DFT results

* TiHfO4 [Cmmm], -1.6% biaxial strain in the (001) plane: GLLB-SC calculated E_gap 4.38 eV; vs measured: TiHfO4 (orthorhombic, Pbcn): optical gap 3.42 eV (film, annealed, indirect allowed transition, XPS Hf:Ti 0.38:0.62, optical absorption)
* ScYAl2O6 [P-3m1]: GW (G0W0@PBEsol) calculated smallest valence-to-conduction band gap at the same k-point 6.189 eV
* Zr4WC5 [R-3m]: MACE-MPA-0 (machine-learned potential) ΔHf -0.69 eV atom⁻¹
* Hg2Zn3S4Se [R3m]: WC (remark: doubtful: it includes the strain energy of another functional's geometry) ΔHf -0.49 eV atom⁻¹
* Nb [Fm-3m]: PBEsol (remark: doubtful: the cell is unstable against strain in DFT) single-crystal elastic constant C11 -28.22 GPa, single-crystal elastic constant C12 277.4 GPa, single-crystal elastic constant C44 -65.04 GPa
* ScYAlN3 [P3m1]: PBE low-frequency dielectric constant 44.5
* β-Lu2Si2O7: MACE-MPA-0 (machine-learned potential) cell volume per atom 12.7 Å³/atom; vs measured: volume 12.51 Å³/atom (293 K, diffraction)
* In2AlPSb2 [C2/m]: PET-MAD-S 1.6 (machine-learned potential) cell volume per atom 25.9 Å³/atom
* AlAs [P63mc], on the lattice of AlP: PBEsol frequency of the lowest Γ-point optical mode (negative values denote imaginary frequencies) 46.60 cm⁻¹
* GeSn5N8 [Pm]: SevenNet-0 (machine-learned potential) Debye temperature derived from elastic moduli 329.2 K
* smithsonite (ZnCO3) [R-3c], under biaxial strain of +1.5% in the (0001) plane: PBEsol (remark: without LO-TO splitting) maximum zone-center phonon frequency (no LO-TO splitting) 1390 cm⁻¹; vs measured: unstrained ZnCO3 (R-3c): highest zone-centre phonon 1408 cm⁻¹ (powder, Raman)
* cubic perovskite SrTiO3, under biaxial strain of -1% in the (001) plane: rigid-ion Morse (force field) strain-induced change in total energy 1.998 meV per atom, mean in-plane stress (negative in compression) -2.695 GPa
* Y2GaAlP4 [Cm]: PBEsol average distance from the P site to its first coordination shell 2.529 Å
* Cs2RbBr3 [I4/mmm], cell parameters taken from Cs2RbCl3: PBE (remark: without LO-TO splitting) maximum zone-center phonon frequency (no LO-TO splitting) 99 cm⁻¹
* Si2CN4 [Aea2], under biaxial strain of +2.4% in the (001) plane: PBEsol cell volume per atom 13.9 Å³/atom
* Ga2NbSbO8 [Cm], cell parameters taken from Al2NbSbO8: r2SCAN low-frequency dielectric constant 13.6